cristobalite-type boron phosphate in I-4, No. 82, under 3 GPa pressure / DFT-PBEsol / cell parameter a 4.277 angstrom / c 6.653 angstrom / crystal density 2.887 g cm⁻³ / ⟨dNN⟩ 1.474 angstrom / shortest P nearest-neighbour distance 1.536 angstrom / longest P bond length in the first coordination shell 1.536 angstrom; vs lab value: BPO4 (I-4) at ambient pressure: a = 4.345, c = 6.641 Å (powder, 295 K, X-ray diffraction); BPO4 (high-cristobalite type, I-4) at ambient pressure: density = 2.76 g/cm³ (flotation)